When TiRu4Ge3 in I4/mmm is calculated with BEEF-vdW, the volume is 14.1 Å³/atom.
We ran AM05 on Sc2AlCo3 in R-3m and found that its volume is 13.7 Å³/atom.
We ran DFT-r2SCAN on Ru5Au in P4/mmm and found that its volume is 14.2 Å³/atom.
We ran r2SCAN+D3(BJ) on MgGa2SiO6 in P-6m2 and found that its volume is 9.9 Å³/atom.
When D019 MoCo3 (-1% uniaxial strain along [1-100]) is calculated with EAM (force field), the volume is 12.6 Å³/atom. As measured, unstrained MoCo3 (P63/mmc) has a volume of 11.69 Å³/atom (diffraction).
When Sn4Zn2S3Se3 in C2/m (at 4.5 GPa) is calculated with DFT-PBEsol, the volume is 21.0 Å³/atom.
We ran BEEF-vdW on RbLuTe2 in P6_3/mmc and found that its volume is 37.8 Å³/atom.
We ran TM on Al2Ti2O7 in C2/c (at 6 GPa) and found that its volume is 11.1 Å³/atom.
When Mn3Ir2PdNi6 in Pmm2 is calculated with DFT-HSE06 (remark: doubtful), the volume is 13.0 Å³/atom.
We ran DFT-r2SCAN on L12 Pt3Al (+1% biaxial strain in the (111) plane) and found that its volume is 14.9 Å³/atom.
When 2H-NbSe2 (+1% uniaxial strain along [11-20]) is calculated with rVV10, the volume is 23.1 Å³/atom. Experiment gives unstrained NbSe2 (P63/mmc) a volume of 21.44 Å³/atom (diffraction).
We ran DFT (LDA) on YMoN3 in Ama2 and found that its volume is 13.9 Å³/atom.
When C10H8I2N2Pt in C2/c (at 1 GPa) is calculated with HSE06+D3, the volume is 12.3 Å³/atom. Measurements on C10H8I2N2Pt (C2/c) at ambient pressure find a volume of 13.24 Å³/atom (295 K, diffraction).
We ran r2SCAN+rVV10 on RhSeBr in P3m1 and found that its volume is 22.3 Å³/atom.
When Sc2GeO5 in C2/c (-1% uniaxial strain along [010]) is calculated with DFT-r2SCAN, the volume is 12.6 Å³/atom. In the lab, unstrained Sc2GeO5 (C2/c) shows a volume of 12.69 Å³/atom (diffraction).
When MgAuSb in F-43m (-2% biaxial strain in the (001) plane) is calculated with DFT-PBEsol, the volume is 22.0 Å³/atom.
We ran DFT-PBEsol on MnCoSi in I4mm and found that its volume is 10.6 Å³/atom. When MnCoSi (Pnma) is measured, the volume is 12.34 Å³/atom (diffraction).
When Sc2CoSn in P4/mmm is calculated with DFT-r2SCAN (remark: doubtful: it relaxed to a cell whose proportions differ from the given one's by over 8%), the volume is 19.2 Å³/atom.
We ran PET-OMat-S (machine-learned potential) on Ta3MnO8 in Cm (remark: not the ground state) and found that its volume is 14.1 Å³/atom.
When AgZn5 in P-62m is calculated with DFT-PBEsol, the volume is 14.3 Å³/atom.
When C8H9NSe in P-1 (+0.75% biaxial strain in the (001) plane) is calculated with PET-OMat-S+D3(BJ) (machine-learned potential) (remark: doubtful: the cell isn't fully relaxed), the volume is 10.2 Å³/atom.
We ran MEAM (force field) on AlNi in C2/m (-1.5% biaxial strain in the (001) plane) (remark: doubtful: it relaxed to a cell whose proportions differ from the given one's by over 8%) and found that its volume is 12.8 Å³/atom. Measurements on unstrained AlNi (Pm-3m) find a volume of 11.96 Å³/atom (diffraction).
When LaCrC2 in Amm2 is calculated with PET-OMat-S (machine-learned potential), the volume is 14.5 Å³/atom.
We ran DFT-PBEsol on In2Ga2Sn3 in P-1 and found that its volume is 24.8 Å³/atom.